DFT results

Experiment gives V2O5 (Pmmn) a band gap of 2.4 eV. With r²SCAN+rVV10, we obtain for V2O5 (C2/m) a computed band gap of 1.91 eV. Calculations on ZnAg₂SiO₄ (Pc) with HSE06 yield a computed band gap of 2.24 eV. Calculations on Cu₃TlO₂ (I4/mmm) with r²SCAN+U yield a computed band gap of 0.58 eV. Measurements on NbON (P21/c) find a band gap of 2.1 eV (film). With DD-RSH-CAM with spin-orbit coupling, we obtain for baddeleyite-type NbON (P21/c) a computed band gap of 2.82 eV. Calculations on Be₄B₆O₁₂S (P6₃mc) with r2SCAN yield a computed band gap of 6.67 eV. Experimentally, Ge2SeS (alloy, Pnma) has a band gap of 1.38 eV (polarised absorption and photoreflectance). With rev-vdW-DF2, we obtain for Ge₂SeS (R3m) a computed band gap of 0.45 eV. Calculations on CoTaSi (F-43m) with DD-r²SCANH with spin-orbit coupling yield a computed band gap of 1.56 eV. Calculations on lutetium stannate (Lu₂Sn₂O₇) (Imma) with G0W0 with spin-orbit coupling yield a computed band gap of 4.42 eV. With r²SCAN+rVV10, we obtain for Bi₄Pb₅Ge₂Te₁₃ (P1) a computed band gap of 0.78 eV. Calculations on BiHgAu₃Ca (R3m) with r2SCAN yield a computed band gap of 0.00 eV. With HSE06, we obtain for BeHgSe₂ (I-42d) a computed band gap of 1.89 eV. With HSE06, we obtain for BiLiGeS₄ (P4/nnc) a computed band gap of 2.15 eV.